First-principles data

Al₃Ru₃TaTi (Pmm2) / PET-MAD-S 1.6 (machine-learned potential) / volume 15 Å³/atom
RuW₃Ta₄ (Pmmm) / r2SCAN / volume 17 Å³/atom
BeTl2SiTe4 (Fmm2) / PBEsol / volume 28 Å³/atom
KIBr₆ (P1̄) / r2SCAN / volume 38 Å³/atom
Ga₈Ni₃CoCa₄ (Cm) / SevenNet-l3i5 (machine-learned potential) / volume 18 Å³/atom
rhombohedral perovskite potassium niobium oxide, under biaxial strain of -1.5% in the (112̄0) plane / PET-OMAD-S (machine-learned potential) / volume 13 Å³/atom [experiment: unstrained KNbO3 (P4mm): volume 12.98 Å³/atom (diffraction)]
AlRu₃YAs (P6̄m2) / PBEsol / volume 17 Å³/atom
3C-SiC (F-43m), +2% biaxial strain in the (111) plane / GFN1-xTB (tight binding) / volume 12 Å³/atom [experiment: unstrained SiC (F-43m): volume 10.35 Å³/atom (diffraction)]